Calculated properties

r²SCANh gives orthorhombic GaSe in Pnnm, #58 a magnetic moment of 0.0 μB per atom.

r2SCAN meta-GGA predicts that cubic NaSr$_{3}$CBr$_{3}$ in I4$_{1}$32, #214 has a calculated band gap of 0.7 eV.

r²SCAN+rVV10 gives monoclinic IrTe$_{3}$ in P2$_{1}$/c, #14 an average volume per atom of 26 Å³/atom.

r²SCAN+rVV10 predicts that the (110) surface plane of tetragonal NaAlTe$_{2}$ in I4/mcm, #140 (remark: may be polar) has a surface energy of 0.8 J/m^2.

the Bethe-Salpeter equation for an X-ray absorption spectrum (on r²SCAN's bands) gives (NH4)2SiF6 in I4/m (element: N) a BSE absorption cross-section at the first N K-edge peak of 12.34 Mb.

r2SCAN meta-GGA gives Ta2MoCN2 in Amm2, #38 a density ρ of 12.94 g cm⁻³, a formation energy ΔE$_{cp}$ relative to the most competing phases of 28 meV per atom, an energy of cohesion of 7.39 eV per atom and a Fermi-level density of states of 0.11 per eV per atom.

r2SCAN meta-GGA gives the (312) surface plane of monoclinic Ca$_{3}$Sc$_{4}$O$_{8}$ in C2/m, #12 a surface energy of 1.0 J/m^2.

r2SCAN meta-GGA predicts that the (100) surface plane of tetragonal AuHgCd$_{2}$ in I4/mmm, #139 has a surface energy of 0.4 J/m^2.

r²SCAN+U predicts that rhombohedral Cu$_{13}$Mg$_{3}$Co$_{4}$Pt$_{3}$Rh$_{3}$O$_{26}$ in R3, #146 (temperature: 300, grain: 50) has a r²SCAN+U Boltzmann transport lattice thermal conductivity κ$_{lat}$ along [001] at 300 K of 31.13 W/m-K and a normalised phonon thermal conductivity κ$_{ph}$/κ$_{ph}$,bulk at grain size d = 50 nm and T = 300 K (r2SCAN+U) of 23 %.

r²SCAN+U predicts that Cu2InMoO4 in R-3m has an E$_{form}$ of -1.4 eV per atom.

GGA-PBEsol gives rhombohedral Ni$_{2}$Be$_{3}$Si in R$\bar{3}$m, #166 a phonon-limited resistivity along the most conductive direction at 300 K of 9.99 μΩ·cm, a ratio of the resistivity along the least conductive direction to that along the most conductive of 1.77, a resistivity due to phonon scattering at 77 K, calculated with Ziman's formula of 0.99 μΩ·cm, a relative temperature coefficient of the electron-phonon resistivity, d(ln ρ)/dT, at 300 K of 0.441 % per K, a Drude relaxation time at 300 K of 13.7 fs and a plasma frequency (PBEsol) of 5.53 eV.

HSE06 hybrid DFT gives baddeleyite-type TiO$_{2}$ a calculated minimum direct band gap of 3.87 eV. As measured, TiO2 (anatase, I41/amd) has a smallest direct gap of 3.98 eV (experiment quoted from earlier work).

r2SCAN meta-GGA predicts that tetragonal Ta$_{2}$Os$_{3}$IrZn$_{2}$ in P$\bar{4}$m2, #115 has a density ρ of 17.60 g cm⁻³, a formation energy ΔE$_{cp}$ relative to the most competing phases of 22 meV per atom, an energy of cohesion of 6.58 eV per atom and a Fermi-level density of states of 0.48 per eV per atom.

r²SCAN with the gap of HSE06, with independent particles gives NbSbO4 in Pna21 an extinction coefficient k of the film at 365 nm of 0.00 and a n$_{film}$(365 nm) of 2.60.

derived from displacements and Berry phases for the dielectric response (r²SCAN+U) gives monoclinic Gd$_{2}$CuTiO$_{6}$ in P2$_{1}$/m, #11 an average frequency ω$_{avg}$ of the polar lattice vibrations of 160 cm^-1.

r2SCAN meta-GGA gives the (01$\bar{1}$2) surface plane of rhombohedral K$_{2}$Mg$_{2}$Zn$_{15}$ in R$\bar{3}$m, #166 a surface energy of 0.7 J/m^2.

r2SCAN meta-GGA gives monoclinic ZrTi$_{3}$N$_{3}$ in Cm, #8 (spin-orbit: if heavy) an Allen–Dynes logarithmic average frequency of 34.4 meV, a clean-limit London penetration depth (r2SCAN, with any spin-orbit correction) of 64 nm, a coherence length ξ of the defect-free superconductor from r2SCAN, with any correction for spin-orbit interaction of 218 nm, a spread of the SC gap Δ(k) over the FS (r2SCAN, incl. any SOC correction) of 59 % and a λ × mean-squared phonon energy from r2SCAN (SOC correction included, if any) of 872 meV².

r²SCAN+rVV10 gives rhombohedral GeAs in R3m, #160 an average volume per atom of 24 Å³/atom.

r²SCANh gives triclinic TiTa$_{2}$O$_{4}$N$_{2}$ in P$\bar{1}$, #2 a calculated minimum direct band gap of 3.36 eV, a calculated band gap in the presence of spin-orbit coupling of 3.16 eV, a density ρ of 9.01 g cm⁻³ and a formation energy ΔE$_{cp}$ relative to the most competing phases of 31 meV per atom.

a fit to the RPA's screening (on r²SCAN's bands) gives cubic Si$_{28}$B$_{4}$C$_{31}$ in P$\bar{4}$3m, #215 a range-separation parameter μ of 1.42 Å⁻¹.

r2SCAN meta-GGA predicts that monoclinic K$_{2}$Al$_{4}$SnTe$_{8}$ in C2, #5 has a density ρ of 4.42 g cm⁻³, a formation energy ΔE$_{cp}$ relative to the most competing phases of 34 meV per atom and an energy of cohesion of 3.21 eV per atom.

r2SCAN meta-GGA predicts that cubic V$_{3}$W in Fm$\bar{3}$m, #225 has a density ρ of 9.98 g cm⁻³, a formation energy ΔE$_{cp}$ relative to the most competing phases of 1 meV per atom, an energy of cohesion of 5.54 eV per atom and a Fermi-level density of states of 1.20 per eV per atom.

DD-r²SCANH with spin-orbit coupling gives wolframite-type ScNbO4 in P2/c a lowest direct band-to-band transition energy minus band gap in DD-r2SCANH of 0.05 eV.

r²SCAN+rVV10 gives the (01-12) surface of Cs2MgP2O6 in R-3m a surface energy of 0.5 J/m^2.